Computed values

At the r2SCAN level, YMoN3 in Ama2, no. 40 (+1.5% (010) biaxial strain, out-of-plane dimension fixed) shows a mean distance to the nearest neighbour of 1.953 Å, a shortest distance from N to its first shell of neighbours of 1.781 Å and a longest distance from N to its first shell of neighbours of 2.142 Å.
As measured, unstrained InP (F-43m) has a volume of 25.03 Å³/atom (diffraction). According to LDA, zinc-blende InP (biaxially strained by -1% in the (110) plane) has a volume of 24.6 Å³/atom.
At the r2SCAN level, L12 PdCu3 (P = 1.5 GPa) shows a lowest optical phonon at the zone centre (negative if imaginary) of 150.2 cm⁻¹.
At the PBEsol level, PtAu3Al8 in Pm-3m, no. 221 shows a formation energy of -0.56 eV/atom.
According to LDA+U, Ag3VS3Se in R3m, no. 160 has a hole mass (harmonic mean over directions) of 0.612 m_e.
According to r2SCAN, SnSi5C6 in Pmm2 has a lattice constant a of 3.152 Å, a lattice constant b of 9.504 Å, a lattice constant c of 4.465 Å, a density of 4.111 g/cm³ and a mean distance to the nearest neighbour of 1.904 Å.
According to SevenNet-l3i5 (machine-learned potential), Sr2Mn2OTe2F2 in I4/mmm has a shear modulus (Hill average) of 29.79 GPa, a Young's modulus (Hill average) of 76.86 GPa, a Poisson's ratio (Hill average) of 0.290, a longitudinal speed of sound in a polycrystal of 4.359 km/s, a transverse speed of sound in a polycrystal of 2.369 km/s and an elastic Debye temperature of 286.8 K.
According to PBEsol, Fe2CoGe in P4/mmm, no. 123 (biaxially strained by +1% in the (100) plane) has a lowest optical phonon at the zone centre (negative if imaginary) of 150.8 cm⁻¹.
Experimentally, Ni2SiO4 (Pnma) has an ordered moment of 2.03 μB (for Ni, 2 K, neutron powder diffraction). At the TASK level, Ni2SiO4 in Fd-3m shows a largest spin moment on one atom of 1.682 μB.
According to HSE06, CaIn4Sb2 in C2/m, no. 12 has a density of states within about 0.4 eV of the Fermi level of 0.414 states/eV per atom and a highest zone-centre vibration of the computed cell of 183.2 cm⁻¹.
At the HSE06 level, SrZnSi3 in I4mm, no. 107 shows a lowest optical phonon at the zone centre (negative if imaginary) of 107.8 cm⁻¹.
According to SevenNet-l3i5+D3(BJ) (machine-learned potential), CaZr2TeO8 in Cmmm (-3% biaxial strain in the (001) plane) has an energy relative to the unstrained cell of 21.46 meV/atom and a mean in-plane stress, positive in tension of -8.908 GPa.
According to HSE06+D3(BJ), TiPtSe4 in P-3m1, no. 164 (remark: without LO-TO splitting) has a highest zone-center phonon frequency of 325 cm-1.
According to r²SCAN+D3(BJ), TiPt2Se6 in P-3m1, no. 164 (P = 8 GPa) has a density of states within about 0.2 eV of the Fermi level of 0.244 states/eV per atom.
According to PET-OMat-S (machine-learned potential), RhGaS in Pmn21 has a bulk modulus of 110 GPa.
According to DD-r²SCANH, KAgMgSeS in P-1, no. 2 has a calculated band gap of 3.86 eV.